Formula; Symmetry; Theory; Remark; V/N [Å³/atom]; lab value
ZrSiCSn; P3m1; PET-OMat-S (machine-learned potential); doubtful: the cell's symmetry or starting geometry may have kept it from a lower structure; 19.2; -
Na2SnMoO6; R-3; DFT-PBE; -; 12.3; -
B2 TiRu; Pm-3m; DFT-PBE; -; 14.6; volume = 14.42 Å³/atom (diffraction)
YNiSn; Pnma; DFT-PBE; -; 20.4; volume = 20.30 Å³/atom (diffraction)